DFT results

According to BEEF-vdW, Ta3NbIr2Al6 (P3m1) has an enthalpy of formation of -0.59 eV per atom.

According to WC, Sr on a lattice site (Sr_Mo) in body-centered cubic Mo (1.85% Sr) has a density of electronic states g(E) within roughly 0.4 eV on either side of the Fermi level of 0.658 states/eV per atom.

At the GAM level, the (10-10) surface of MgHfN2 (R-3m) (5.5 Å film) (remark: doubtful: it includes the strain energy of another functional's geometry) shows a surface energy per unit area of 2.86 J m⁻².

According to r2SCAN, CaCd3O4 (P4/mmm) has a cell length a of 3.361 angstrom and a cell length c of 9.443 angstrom.

According to PBEsol, La4Ag3Cu (P4/mmm) has a density of electronic states g(E) within roughly 0.2 eV on either side of the Fermi level of 1.103 states/eV per atom, a shear modulus (VRH average) of 16.88 GPa, a Young's modulus E in the Hill approximation of 46.18 GPa, an elastic stiffness constant C11 of 71.75 GPa, an elastic stiffness constant C12 of 52.12 GPa and an elastic stiffness constant C13 of 51.23 GPa.

According to LDA, the Y4CuZn2Ga (11-20) surface (R-3m) (4.9 Å film) (remark: doubtful: it includes the strain energy of another functional's geometry) has a surface energy per unit area of 1.27 J m⁻².

According to WC, MnCrGa (Fmm2) has a density of electronic states g(E) within roughly 0.4 eV on either side of the Fermi level of 0.714 states/eV per atom.

At the WC level, the In6Sn7 (0001) surface (R-3m) (10.1 Å film) shows an E_vac − EF of 4.01 eV.

At the PET-MAD-S 1.6 (machine-learned potential) level, Sc3SiSe (P2_1/m) shows a V/N of 21.9 Å^3/atom.

According to r2SCAN, a Cu dopant on a Zn site (Cu_Zn) in YZnGa (P6_3mc) (1 in 8) has a density of electronic states g(E) within roughly 0.4 eV on either side of the Fermi level of 0.269 states/eV per atom.

At the LDA level, a neutral Zr-site vacancy (V_Zr) (next to 3 Si and 4 Zn) in Zr2ZnSi (Amm2) (28-atom cell) shows a density of electronic states g(E) within roughly 0.4 eV on either side of the Fermi level of 0.730 states/eV per atom.

At the HSE06 level, the InTaO4 (001) surface (C2/m) (6.6 Å film) shows a calculated Eg (direct) of 4.016 eV.

At the HSE12s+SOC level, the (010) surface of Y3Ag2Si4 (C2/m) (4.2 Å film) (remark: doubtful: it includes the strain energy of another functional's geometry) shows a surface energy per unit area of 1.14 J m⁻².

At the LDA level, a neutral Al-site vacancy (V_Al) (next to 8 Pt) in RuRhPt2Al4 (P4mm) (32-atom cell, from the pure elements) (remark: doubtful: it includes the strain energy of another functional's geometry) shows a formation enthalpy of 1.95 eV.

According to r2SCAN+D3(BJ)-ATM, a Nb dopant on a Ti site (Nb_Ti) in TiGa6 (P6_3/mmc) (1 in 6) (remark: doubtful: it includes the strain energy of another functional's geometry) has a substitution energy of 0.57 eV.

At the PET-OMAD-S (machine-learned potential) level, an In dopant on a Mg site (In_Mg) in MgMoRh2 (P4/mmm) (1 in 8) shows a substitution energy of -0.12 eV.

At the HSE06 level, a neutral Si-site vacancy (V_Si) (site 3 of 5) in Ge5Si7 (P2) (48-atom cell) shows a calculated HOMO-LUMO energy gap ΔEHL of 0.000 eV.

At the WC level, W4Ni11Pt (I-42m) shows a density of electronic states g(E) within roughly 0.4 eV on either side of the Fermi level of 0.404 states/eV per atom.

According to PBEsol, the Rb2NaMnH6 (11-20) surface (P-3m1) (11.9 Å film) (remark: doubtful: two programs disagree under PBEsol) has a maximum atom-resolved spin moment of 1.810 μ_B.

At the HSE06+D3 level, Ca2SCl2 (P-3m1) shows a V/N of 26.2 Å^3/atom.

At the GAM level, the Sr4PbS5 (100) surface (I4/mmm) (4.2 Å film) shows a surface energy per unit area of 0.57 J m⁻².

At the HISS level, a sheet of Mo4S5Se2Te (Pm) (1 layer) shows a calculated band gap of 2.17 eV.

At the PBEsol+DMFT level, La2CoIr5Rh4 (Immm) shows a calculated band gap of 0.00 eV.

According to PBEsol, Hf3ZrNi4Ga2Bi2 (C2) has a V/N of 18.0 Å^3/atom.

At the HISS level, HfZrNb2Sn2 (I4mm) shows a density of electronic states g(E) within roughly 0.4 eV on either side of the Fermi level of 0.406 states/eV per atom.

According to HSE06, a Zr dopant on an In site (Zr_In) (site 2 of 2) in Zn3In2Se6 (R3) (1 in 6) has a calculated largest energy gap near the Fermi level of 1.689 eV, a calculated HOMO-LUMO energy gap ΔEHL of 0.000 eV, a total spin magnetic moment of the cell of 1 μ_B and a maximum atom-resolved spin moment of 0.336 μ_B.

According to optB88-vdW, MgY2Ni9 (R3m) (remark: doubtful: it includes the strain energy of another functional's geometry) has an enthalpy of formation of -0.40 eV per atom.

According to r2SCAN, Bi substituting for Se (site 7 of 7) in a sheet of Sn4SSe7 (1 in 21) (remark: doubtful) has an E_vac − EF of 5.82 eV.

According to MS-B86bl, Ga substituting for Ni (site 6 of 6) in FeCoNi3 (P3m1) (16.7% Ga) has a density of electronic states g(E) within roughly 0.4 eV on either side of the Fermi level of 0.915 states/eV per atom, a spin polarization near the Fermi level of -54.19 %, a total spin magnetic moment of the cell of 11.61 μ_B and a maximum atom-resolved spin moment of 2.688 μ_B.

According to r2SCAN, TaPt (P4/nmm) has a density of electronic states g(E) within roughly 0.2 eV on either side of the Fermi level of 0.430 states/eV per atom and an average Fermi velocity of 5.604 10⁵ m/s.

Measurements on Ga2O3 (C2/m) find a volume of 10.44 Å³/atom (273 K, diffraction). At the PBEsol level, beta-Ga2O3 (C2/m) shows a V/N of 10.6 Å^3/atom.

According to HSE06, the Sc5CuZn4 (110) surface (P4/mmm) (9.3 Å film) has an E_vac − EF of 3.80 eV.